Calculated properties

Within HSE03, a Pb atom occupying a Sn lattice site (Pb_Sn) in Na2CoSnO4 (space group P2/m, #10) (substitution level 1/4) is found to have a computed widest gap near the Fermi level of 2.017 eV, a computed gap between filled and empty levels of 2.017 eV, a net spin moment of the cell of 12 μB and a largest spin moment on one atom of 2.696 μB.
Within HSE06 hybrid DFT, a Rb atom occupying a Ba lattice site (Rb_Ba) in BaSrSi (space group Pnma, #62) (substitution level 1/8) is found to have a computed widest gap near the Fermi level of 0.394 eV and a computed gap between filled and empty levels of 0.000 eV.
Within DD-RSH-CAM, YLuGe2O7 (space group C2, #5) is found to have a computed widest gap near the Fermi level of 7.710 eV and a computed gap between filled and empty levels of 7.710 eV.
Within DD-r2SCANH, an As atom occupying a Se lattice site (As_Se) (site 1 of 2) in BPSe4 (space group P222, #16) (substitution level 1/32) (remark: doubtful) is found to have a computed widest gap near the Fermi level of 1.459 eV.
Experimentally, PbO (P4/nmm) has a band gap of 1.9 eV (litharge (α, tetragonal)). Within HSE06+D3(BJ), tetragonal lead(II) oxide is found to have a computed widest gap near the Fermi level of 1.945 eV and a computed gap between filled and empty levels of 1.945 eV.
Experiment gives undoped MgMoO4 (C2/m) a band gap of 4.97 eV (single crystal, optical absorption edge). Within DSH, a Ru atom occupying a Mg lattice site (Ru_Mg) in wolframite-type magnesium molybdate (substitution level 1/4) (remark: doubtful) is found to have a computed widest gap near the Fermi level of 2.695 eV.
Al5P4Sb (space group I-4, #82) was studied in DD-RSH-CAM, where its computed widest gap near the Fermi level equals 2.200 eV and its computed gap between filled and empty levels equals 2.200 eV.
Within DFT (PBEsol), Al substituting for Si in Hf2ZrSiC4 (space group P3m1) (1 in 4) is found to have a computed widest gap near the Fermi level of 1.034 eV and a computed gap between filled and empty levels of 0.000 eV.